First-principles data

Q: What does GGA-PBEsol give for Ti2Ta2Ru3Cu [R3m]?
A: The volume is 15 Å^3/atom.

Q: What does HISS give for AtTl(001) surface [Fm-3m] (7.0 Å thick layer) (remark: doubtful: the k-points may have missed a band edge, or a crossing of bands)?
A: The ionization energy is 5.8 eV.

Task: estimate the HSEsol result for rhombohedral perovskite LaNiO<sub>3</sub>(11-20) surface (5.4 Å thick layer).
Answer: largest on-site spin moment 0.935 μB

Task: estimate the r²SCAN result for Mg<sub>2</sub>NiSi(11-20) surface [P6<sub>3</sub>/mmc] (4.1 Å thick layer).
Answer: mean distance to the closest neighbouring atom 2.489 Å, height difference between the highest and lowest nuclei in the film 2.508 Å and shortest interatomic contact 2.181 Å

Q: What does HSE give for the neutral aluminum self-interstitial in Al<sub>2</sub>O<sub>8</sub>SnW [Cm] (36 atoms/cell)?
A: The calculated occupied-unoccupied gap is 1.172 eV, the net spin magnetisation per cell is 1 μB and the largest on-site spin moment is 0.260 μB.

When Ni0.5Pt0.5 (alloy, Fm-3m) is measured, the ordered moment is 0.28 μB (for Ni, magnetic diffuse neutron scattering).
Q: What does HSE give for L10 NiPt [P4/mmm]?
A: The DOS within ~0.4 eV of E<sub>F</sub> is 0.349 states/eV per atom, the spin polarisation of the electronic states near the Fermi level is -36.91 % and the largest on-site spin moment is 1.325 μB.

Q: What does optB86b-vdW give for a two-dimensional crystal of SeSn<sub>2</sub>Te<sub>2</sub> [R-3m] (layer count 1) (remark: doubtful: the k-mesh, or the interpolation on it, may be too coarse)?
A: The DOS within ~0.2 eV of E<sub>F</sub> is 0.487 states/eV per atom.

Q: What does r²SCAN give for FSeY [P-6m2]?
A: The a is 3.974 Å and the lattice parameter c is 4.008 Å.

Task: estimate the PET-OMAD-S+D3(BJ) (machine-learned potential) result for a two-dimensional crystal of Br<sub>2</sub>ClIn [C2] (3-layer).
Answer: cleaving energy 0.3 J/m2

Task: estimate the SCAN+rVV10 result for a substitutional zirconium impurity at the scandium site (site 1 of 3) in ordered Sc<sub>0.5</sub>Al<sub>0.5</sub>N [P4mm] (substitution level 1/12) (remark: doubtful).
Answer: calculated maximum gap around the Fermi energy 0.708 eV

Task: estimate the BEEF-vdW result for Ni<sub>2</sub>PdSn<sub>4</sub>(110) surface [C2/m] (7.8 Å thick layer) (remark: doubtful: it includes the strain energy of another functional's geometry).
Answer: specific surface energy 0.9 J/m2

Task: estimate the GGA-PBEsol result for Al<sub>6</sub>Cu<sub>5</sub>Ni(010) surface [Cmmm] (18.5 Å thick layer).
Answer: calculated bandgap 0.0 eV